First-principles data

Compound & Symmetry & System & Theory & Result & expt. \\
\hline
Al6PAs5 & P3m1 & - & LDA & minimum optical phonon frequency ω_min at the Γ point (imaginary modes negative) 46.43 cm⁻¹ & - \\
ordered GaP0.5As0.25Sb0.25 & No. 38 & - & PBE & minimum optical phonon frequency ω_min at the Γ point (imaginary modes negative) 48.31 cm⁻¹ & - \\
ordered Sn0.125Si0.875 & No. 215 & +0.5% biaxial strain parallel to (001) & PBE & minimum optical phonon frequency ω_min at the Γ point (imaginary modes negative) 97.98 cm⁻¹ & - \\
beta-tin silicon & - & +2.4% [110] uniaxial strain, lateral dimensions fixed & PET-OMAD-S (machine-learned potential) & minimum optical phonon frequency ω_min at the Γ point (imaginary modes negative) 135.3 cm⁻¹ & - \\
CuPt-ordered Ga0.5Al0.5As & No. 160 & -0.75% [0001] uniaxial strain & SevenNet-l3i5 (machine-learned potential) & minimum optical phonon frequency ω_min at the Γ point (imaginary modes negative) 68.87 cm⁻¹ & - \\
Ni2CuSn & P3m1 & - & MACE-MPA-0 (machine-learned potential) & minimum optical phonon frequency ω_min at the Γ point (imaginary modes negative) 41.65 cm⁻¹ & - \\
AlBN2 & P-4m2 & +1.2% shear strain between [100] and [001] & LDA & minimum optical phonon frequency ω_min at the Γ point (imaginary modes negative) 435.5 cm⁻¹ & - \\
Mg2ZnS3 & No. 164 & - & PBEsol & minimum optical phonon frequency ω_min at the Γ point (imaginary modes negative) 100.3 cm⁻¹; direction-averaged optical dielectric constant 6.599; n_avg (long-wavelength limit, mean over directions) 2.569; extraordinary minus ordinary refractive index -0.045 & - \\
ordered Sn0.2Ge0.8 & No. 160 & - & GFN1-xTB (tight binding) & minimum optical phonon frequency ω_min at the Γ point (imaginary modes negative) 28.00 cm⁻¹ & - \\
ZrTi2 & No. 191 & +1% biaxial strain parallel to (0001) & SevenNet-0 (machine-learned potential) & minimum optical phonon frequency ω_min at the Γ point (imaginary modes negative) -56.70 cm⁻¹ & - \\
ordered Zn0.5Cd0.5Se0.25Te0.75 & No. 160 & - & PET-MAD-S 1.6 (machine-learned potential) & minimum optical phonon frequency ω_min at the Γ point (imaginary modes negative) 25.66 cm⁻¹ & - \\
2H-WSe2 & P63/mmc & - & rev-vdW-DF2 & minimum optical phonon frequency ω_min at the Γ point (imaginary modes negative) 13.31 cm⁻¹ & - \\
TiNb3Ru4 & No. 123 & - & SevenNet-0 (machine-learned potential) & minimum optical phonon frequency ω_min at the Γ point (imaginary modes negative) 51.19 cm⁻¹ & - \\
ZrNCl (zirconium nitride chloride) & - & two-dimensional crystal, biaxially strained in plane by +2.4% & CHGNet 0.3.0 (machine-learned potential) & minimum optical phonon frequency ω_min at the Γ point (imaginary modes negative) 24.08 cm⁻¹ & - \\
ordered Ga0.5Al0.5N & No. 156 & -2.25% [0001] uniaxial strain & PBE & minimum optical phonon frequency ω_min at the Γ point (imaginary modes negative) 184.2 cm⁻¹ & - \\
AuAgCd2 & No. 225 & lattice fixed to that of AuAgZn2 & MACE-MPA-0 (machine-learned potential) & minimum optical phonon frequency ω_min at the Γ point (imaginary modes negative) 132.1 cm⁻¹ & - \\
AlPO4 (aluminum orthophosphate) & No. 82 & under biaxial strain of +2% in the (001) plane, other dimensions fixed & PBEsol & minimum optical phonon frequency ω_min at the Γ point (imaginary modes negative) 100.1 cm⁻¹; direction-averaged optical dielectric constant 2.128; n_avg (long-wavelength limit, mean over directions) 1.459; extraordinary minus ordinary refractive index 0.000 & unstrained AlPO4 (P3221): electronic permittivity 2.32 (in the basal plane, optical value quoted from Weber's handbook); unstrained AlPO4 (berlinite, P3121): refractive index 1.524 (mean of ordinary and extraordinary indices, wavelength not clearly stated) \\
SnCSi2O8 & Cmmm & - & PBE & minimum optical phonon frequency ω_min at the Γ point (imaginary modes negative) -531.3 cm⁻¹ & - \\
FePtNi2 & No. 166 & - & PET-OMat-S (machine-learned potential) & minimum optical phonon frequency ω_min at the Γ point (imaginary modes negative) 71.50 cm⁻¹ & - \\
ordered Si0.5Ge0.5C & No. 187 & -2.25% biaxial strain parallel to (10-10) & vdW-DF-C09 & minimum optical phonon frequency ω_min at the Γ point (imaginary modes negative) 18.30 cm⁻¹ & - \\
Cs3SbAsBr9 & No. 156 & - & PET-OMat-S (machine-learned potential) & minimum optical phonon frequency ω_min at the Γ point (imaginary modes negative) 13.37 cm⁻¹ & - \\
HfRuN2 & No. 164 & - & SevenNet-0 (machine-learned potential) & minimum optical phonon frequency ω_min at the Γ point (imaginary modes negative) -103.7 cm⁻¹ & - \\
SiGe11 & No. 156 & - & PBEsol & minimum optical phonon frequency ω_min at the Γ point (imaginary modes negative) 38.95 cm⁻¹ & - \\
Cs2PdCl6 (cesium hexachloropalladate(IV)) & No. 225 & - & PBEsol & minimum optical phonon frequency ω_min at the Γ point (imaginary modes negative) 50.42 cm⁻¹ & - \\